Simulation summary

## monoclinic RhBi₂ [No. 14]
DFT (r2SCAN) results
lattice constant a: 6.949 Å
b-axis length: 6.861 Å
unit cell dimension c: 7.003 Å
density: 11.63 g/cm³
nearest-neighbor distance averaged over all atoms: 2.714 Å
angle between the a and c axes of the conventional cell: 117.0 degrees
observed: a = 6.924, b = 6.795, c = 6.959 Å (monoclinic alpha phase, single crystal, single-crystal X-ray diffraction, on the paper's own axes), density 11.94 g/cm³ (α, X-ray)

## RhPd, thin film exposing the (0001) face, approximately 9 Å in thickness, {0001}-oriented in the parent hexagonal frame, lithium in place of the outermost palladium
PBEsol+SOC results
electronic DOS in a window of about ±0.2 eV centered on the Fermi energy: 1.044 states/eV per atom

## tetragonal EuBi₂O₄Cl [No. 123], Se on the Cl site, 1 in every 4 substituted
HSE12 results
total spin magnetic moment of the cell: 23 Bohr magnetons
maximum local spin moment: 5.981 Bohr magnetons

## tetragonal W₂RuPt(100) surface [No. 139], 3.9 Å thin film
hybrid DFT (HSE06) results
electronic DOS in a window of about ±0.2 eV centered on the Fermi energy: 0.542 states/eV per atom

## cubic Pd₇Te [No. 225], Pt on the Pd site (next to 10 Pd and 2 Te), 3.57% Pt substitution
DFT (r2SCAN) results
electronic DOS in a window of about ±0.4 eV centered on the Fermi energy: 1.198 states/eV per atom

## TiReMoS3Se3 [Cm]
DFT-LDA results
ΔE_f: -0.9 eV/atom

## orthorhombic SrLaNiO₄ [No. 63], Zr on the La site, 1 in every 4 substituted
DFT (PBEsol) results
remark: doubtful: the cell isn't fully relaxed
electronic DOS in a window of about ±0.4 eV centered on the Fermi energy: 0.225 states/eV per atom
spin polarization near the Fermi level: -10.06 %
total spin magnetic moment of the cell: 1.541 Bohr magnetons
maximum local spin moment: 0.698 Bohr magnetons

## hexagonal SrCu₃Si₂(10-10) surface [No. 194], 7.0 Å thin film
DFT (PBEsol) results
surface energy per unit area: 1.4 J/m^2